{"compound": "CaCuGe", "space_group": "P6_3/mmc, No. 194", "lab value": "CaCuGe (Pna21): volume = 19.46 Å³/atom (diffraction)", "method": "DFT (PBEsol)", "volume [Å³/atom]": 19.5}